Computed values

[PBE+D3] HgTe2Zn (P3m1): V/N = 31.5 Å3/atom
[DFT (PBE)] NbRu2Ti (Fm-3m): V/N = 15.3 Å3/atom
[PET-OMAD-S (machine-learned potential)] Mo (Im-3m), +2.4% uniaxial strain along [111]: V/N = 15.4 Å3/atom; vs expt.: unstrained Mo (Im-3m): volume = 15.57 Å³/atom (diffraction)
[PET-OMat-S+D3(BJ) (machine-learned potential)] bismuth oxyselenide (I4/mmm): V/N = 18.4 Å3/atom; vs expt.: volume = 18.49 Å³/atom (diffraction)
[DFT (r2SCAN)] Hg2STe (P-4m2), +1% biaxial strain in the (001) plane: V/N = 30.7 Å3/atom
[DFT (PBE)] Ga3Ge (C2/m): V/N = 19.3 Å3/atom
[DFT (PBE)] iridium ditelluride (Pnnm): V/N = 25.3 Å3/atom; vs expt.: IrTe2 (C2): volume = 23.77 Å³/atom (100 K, diffraction)
[DFT (PBEsol)] SbVSe2Te2 (P2/m): V/N = 25.6 Å3/atom
[PET-OMAD-S (machine-learned potential)] AlGaP2 (P-4m2): V/N = 20.3 Å3/atom
[AM05] BaO6SnZr2 (Pmm2): V/N = 14.6 Å3/atom
[MACE-MPA-0 (machine-learned potential)] AlGaO3 (R3c), +0.8% [0001] uniaxial strain: V/N = 9.4 Å3/atom
[DFT-LDA] AsGa2AlN4 (P-4m2), at 12 GPa: V/N = 11.1 Å3/atom